We ran PBE+D3(BJ) on a (11-20) slab of In2PSb in R3m (d_slab = 6.6 Å) and found that its ionization potential (IP) is 4.82 eV. When a neutral vacancy on the carbon sublattice (VC) (5-fold site) in rhombohedral Al4C3 (in the carbon-rich limit, using a cell of 28 atoms) is calculated with revPBE+D3(BJ) (remark: doubtful: it includes the strain energy of another functional's geometry), the defect formation enthalpy ΔH_f is 3.18 eV. We ran DFT (PBEsol) on a (11-20) slab of Si2CGe in R3m (d_slab = 8.4 Å) and found that its work function Φ is 4.43 eV. We ran DFT (PBEsol) on NaAuF4 in I4/mcm and found that its volume is 13.9 Å³ per atom. When it is measured, the volume is 13.90 Å³/atom (diffraction). When a (001)-oriented film of YN (t ≈ 12 Å, outermost Y atoms replaced with Sc) is calculated with DFT-LDA, the average nearest-neighbor distance is 2.224 Å, the vertical height h between the lowest and highest atoms is 9.277 Å and the nearest-neighbour distance from a substitution site to the rest of the slab is 2.135 Å. We ran RPBE+D3 on a free-standing 2D crystal of BiSbSeTe2 in R3m (layer number N = 1) and found that its ionization potential (IP) is 5.12 eV. We ran DFT (PBEsol) on a neutral aluminum antisite on the phosphorus site (AlP) in wurtzite AlP in P63mc (36-atom host supercell) (remark: doubtful: the moment doesn't fit the electron count, so bands are partly filled on this k-mesh) and found that its net spin magnetisation per cell is 0.500 μ_B and its largest local magnetic moment (spin contribution) is 0.052 μ_B. When a (100) slab of MnP-type NiGe (d_slab = 10.8 Å) is calculated with DFT-LDA, the surface formation energy is 2.27 J/m². When a free-standing 2D crystal of Sn3S5Se in R3 (2L) is calculated with HSE06@PBE (remark: doubtful), the electron affinity (EA) is 5.13 eV. We ran DFT-LDA on a neutral Si vacancy (site 5 of 7) in Si7CGe6 in P1 (28-atom cell) and found that its largest host-atom relaxation distance is 0.565 Å. When NiO in R-3m is calculated with PW91, the largest local magnetic moment (spin contribution) is 1.333 μ_B. Experiment gives NiO (R-3m) an ordered moment of 1.8 μB (NaCl type, rhombohedrally distorted, for Ni). When SnO in Pmn21 is calculated with DFT-LDA, the calculated energy band gap is 1.40 eV. In the lab, SnO (P4/nmm) shows a band gap of 0.7 eV (indirect, approximate). We ran PBE+D3(BJ) on PbF4 in I4/mmm and found that its lattice parameter a is 4.346 Å and its c-axis lattice parameter is 8.206 Å. In experiments on PbF4 (I4/mmm), a = 4.247, c = 8.028 Å. We ran r2SCAN meta-GGA on Hf3SiO8 in Immm and found that its frequency of the highest optical mode at Γ in the computed cell is 848.6 cm^-1 and its HfO2–SiO2 mixing energy (P42/mnm endmembers as reference) is 116.2 meV per atom. We ran DFT-LDA on the (111) surface of Pd in Fm-3m (4.5 Å film) and found that its DOS within ~0.2 eV of E_F is 2.329 states/eV per atom. When Se3S in Im-3m is calculated with r2SCAN+D4, the volume is 20.7 Å³ per atom.